DFT results

compound, space group, system, functional, remark, result, experimental value
Ga3As2Sb, P3m1, -, GGA-PBEsol, -, shear modulus (Hill average) 36.20 GPa; Young's modulus (Hill average) 90.77 GPa; elastic constant C11 113.3 GPa; elastic constant C12 38.73 GPa; elastic constant C13 30.27 GPa; elastic constant C33 128.0 GPa, -
monoclinic NiIrGeSi, P2_1/m, -, PET-OMat-S (machine-learned potential), -, shear modulus (Hill average) 66.97 GPa; Young's modulus (Hill average) 177.1 GPa, -
rhombohedral AlFeBi2O6, R3, -, MACE-MPA-0 (machine-learned potential), not the ground state, shear modulus (Hill average) 48.37 GPa; Young's modulus (Hill average) 125.7 GPa; elastic constant C11 220.6 GPa; elastic constant C12 106.3 GPa; elastic constant C13 38.17 GPa; elastic constant C33 164.8 GPa, -
rhombohedral Hg6SSe5, R3, on the lattice of Cd6SSe5, r2SCAN meta-GGA, -, shear modulus (Hill average) 12.18 GPa; Young's modulus (Hill average) 33.99 GPa; elastic constant C11 70.79 GPa; elastic constant C12 48.81 GPa; elastic constant C13 41.32 GPa; elastic constant C33 84.55 GPa, -
cubic Zn4Te3Se, P-43m, -, Stillinger-Weber (force field), -, shear modulus (Hill average) 25.74 GPa; Young's modulus (Hill average) 68.12 GPa; elastic constant C11 91.30 GPa; elastic constant C12 50.74 GPa; elastic constant C44 30.19 GPa; Poisson's ratio (Hill average) 0.323, -
orthorhombic Nb3HfO8, Immm, -, MACE-MPA-0 (machine-learned potential), -, shear modulus (Hill average) 75.32 GPa; Young's modulus (Hill average) 203.2 GPa; Poisson's ratio (Hill average) 0.349; longitudinal speed of sound in a polycrystal 7.054 km/s; transverse speed of sound in a polycrystal 3.397 km/s; elastic Debye temperature 491.1 K, -
monoclinic WSnO5, Cc, -, GGA-PBEsol, -, shear modulus (Hill average) 53.95 GPa; Young's modulus (Hill average) 136.5 GPa; Poisson's ratio (Hill average) 0.265; longitudinal speed of sound in a polycrystal 4.761 km/s; transverse speed of sound in a polycrystal 2.691 km/s, -
2H-GaSb, -, -, MACE-MPA-0 (machine-learned potential), -, shear modulus (Hill average) 26.51 GPa; Young's modulus (Hill average) 67.50 GPa; elastic constant C11 86.03 GPa; elastic constant C12 35.65 GPa; elastic constant C13 24.96 GPa; elastic constant C33 103.6 GPa, "GaSb (sphalerite, F-43m): Young's modulus 76 GPa; GaSb (zincblende, F-43m): shear modulus 35.4 GPa (isotropic polycrystal average)"
trigonal AlGa2N2Sb, P3m1, -, MACE-MPA-0 (machine-learned potential), -, shear modulus (Hill average) 28.92 GPa; Young's modulus (Hill average) 75.71 GPa; elastic constant C11 163.5 GPa; elastic constant C12 75.78 GPa; elastic constant C13 7.18 GPa; elastic constant C33 116.8 GPa, -
GaAlAs2, R3m, on the lattice of GaAlP2, DFT-LDA, -, shear modulus (Hill average) 39.30 GPa; Young's modulus (Hill average) 105.7 GPa; elastic constant C11 176.5 GPa; elastic constant C12 85.23 GPa; elastic constant C13 71.87 GPa; elastic constant C33 209.0 GPa, -
α-Sn, -, -, GFN1-xTB (tight binding), -, shear modulus (Hill average) 17.67 GPa; Young's modulus (Hill average) 48.17 GPa; elastic constant C11 74.51 GPa; elastic constant C12 50.81 GPa; elastic constant C44 23.09 GPa; Poisson's ratio (Hill average) 0.363, "C11 69 GPa (cubic, single crystal), C12 33 GPa (inelastic neutron scattering data), C44 36.2 GPa (inelastic neutron scattering); Sn (tetragonal, I41/amd): Poisson's ratio 0.33 (298 K); Sn (β, I41/amd): shear modulus 18.4 GPa (293 K), Young's modulus 50 GPa (298 K)"
ReO3-type AlF3, -, -, PET-MAD-S 1.6 (machine-learned potential), -, shear modulus (Hill average) 76.85 GPa; Young's modulus (Hill average) 192.4 GPa; elastic constant C11 313.9 GPa; elastic constant C12 36.88 GPa; elastic constant C44 50.68 GPa; Poisson's ratio (Hill average) 0.252, -